compound & symmetry & system & method & remark & magnetic moment [μB per atom] & expt. \\
\hline
LuMn2Si2 & I4/mmm & - & DFT (LDA) & - & 0.63 & - \\
Ba2Ni3S5 & Cmmm & - & DFT-PBEsol & - & 0.08 & - \\
Al$_2$MnTe$_4$ & I$\bar{4}$2m & [001], [110] shear strain component = +1.12% & r²SCAN+rVV10 & - & 0.00 & - \\
Ni2SiO4 & Fd-3m & +3% biaxial strain in the (111) plane, other dimensions held & DFT-PBEsol & - & 0.57 & - \\
TiCrNaS$_4$ & Cm & at a pressure of 2.5 GPa & DFT-HSE06 & - & 0.43 & - \\
PbPd$_2$Mn & Fm$\bar{3}$m & under biaxial strain of +2.4% in the (001) plane & DFT-r2SCAN & - & 1.12 & - \\
Mn8N & Fm-3m & - & LDA (VWN) & doubtful: the result may owe much to the strain of another method's geometry & 2.56 & - \\
Ir$_8$MnTi & P4/m & - & DFT-r2SCAN & - & 0.34 & - \\
Ni$_4$PdPt & F$\bar{4}$3m & - & AM05 & - & 0.52 & - \\
Mo$_2$CaO$_4$ & I4$_1$/amd & - & DFT-PBEsol & - & 0.00 & - \\
FeCuSb & P4/nmm & - & DFT-PBEsol & - & 0.74 & saturation moment per atom 0.5667 μB (polycrystal, 2 K, SQUID magnetometry) \\
Ag2CdVTe4 & I-42m & - & optB86b-vdW+SOC & - & 0.13 & - \\
VYOSe$_2$ & C2/m & - & PBEsol+SOC & - & 0.40 & - \\
Sn$_3$Co$_6$MnZr$_2$ & Immm & - & DFT-PBEsol & - & 0.75 & - \\
Zn$_3$FeTa$_2$ & R$\bar{3}$m & - & DFT-r2SCAN & not the ground state & 0.00 & - \\
Ga$_2$Ti$_6$C & Fm$\bar{3}$m & - & DFT-HSE06 & - & 0.32 & - \\
Pb$_2$VI$_6$ & C2/m & - & DFT-r2SCAN & - & 0.33 & - \\
Au$_2$RuCo & I$\bar{4}$m2 & - & OFR2 & - & 0.95 & - \\
Ni$_3$Co & R$\bar{3}$m & +2.4% (0001) biaxial strain, out-of-plane dimension fixed & HISS & - & 1.21 & unstrained Ni3Co (Fm-3m): saturation moment per atom 0.9 μB (extrapolated to 0 K and infinite field, magnetic induction) \\
LuMn2Sb2 & P-3m1 & - & r²SCAN+SOC & - & 0.00 & - \\
SrTiF5 & C2/c & at 4.5 GPa & r²SCAN+D3(BJ) & - & 0.14 & - \\
SnMnAg$_2$Se$_4$ & I$\bar{4}$2m & - & r²SCAN+rVV10 & - & 0.62 & - \\
Sn$_2$FeLiO$_6$ & R3 & - & WC & not the ground state & 0.50 & - \\
PdMo$_3$Se$_8$ & R$\bar{3}$ & - & DFT-HSE06 & - & 0.33 & - \\
MnRb$_2$I$_5$Br & I4mm & - & HSE03 & - & 0.34 & - \\
InNi$_2$Pd & P4/mmm & - & AM05+SOC & - & 0.15 & - \\
MoV$_3$S$_5$Se$_3$ & P3m1 & using the W$_3$MoS$_5$Se$_3$ cell parameters & DFT-PBEsol & - & 0.21 & - \\
manganese aluminum boride MAB phase & - & - & DFT-PBEsol & - & 0.13 & - \\
BaVF6 & R-3m & - & DFT-r2SCAN & - & 0.12 & - \\
Ti$_3$TaCN$_3$ & P3m1 & using the TaW$_3$CN$_3$ cell parameters & DFT (LDA) & - & 0.02 & - \\
MnFr$_2$I$_2$Cl$_4$ & I4/mmm & under biaxial strain of -0.5% in the (001) plane & DFT-r2SCAN & - & 0.33 & - \\
HfMnCl$_6$ & R$\bar{3}$ & - & DFT-PBEsol & - & 0.62 & - \\